First-principles data

formula	symmetry	system	lab value	method	remark	result
PbCdI4	R-3m, no. 166	Al_Pb defect, substituted fraction x = 1/4	-	r2SCAN+rVV10	doubtful: it includes the strain energy of another functional's geometry	substitution energy 1.2 eV
ordered Hg0.8Zn0.2S	R3m, no. 160	(11-20)-oriented surface, film thickness 8.3 Å	-	DFT (PBE)	-	electron affinity 4.8 eV
β-gallium(II) sulfide	-	-	volume 21.57 Å³/atom (diffraction)	PBE+D3(BJ)	-	volume 22 Å³ per atom
HfZr2CN2	P-3m1, no. 164	(10-10)-oriented surface, film thickness 8.4 Å	-	DFT (r2SCAN)	-	work function 3.6 eV
ordered Ge0.75Si0.25	P2/m, no. 10	In_Ge defect (next to 3 Ge and 1 Si), substituted fraction x = 1/24	-	DFT (r2SCAN)	-	lattice constant a 6.588 Å; lattice constant b 3.948 Å; lattice constant c 6.875 Å; mean distance from the doped site to its 4 nearest neighbours 2.565 Å; change in volume per atom 1.429 %
PbBrI	R3m, no. 160	-	-	HSE06@PBE	-	calculated band gap 3.1 eV
delta-AuSn	P63/mmc, no. 194	neutral V_Au defect, 32-atom supercell, Au-rich conditions	-	DFT (PBE)	-	formation energy 0.6 eV
Sb2STe2	R3m, no. 160	As_Te defect (6-fold site), substituted fraction x = 1/14	-	PBE+D3(BJ)	-	lattice constant a 4.124 Å; lattice constant c 28.83 Å; mean distance from the doped site to its 6 nearest neighbours 2.972 Å; change in volume per atom -1.497 %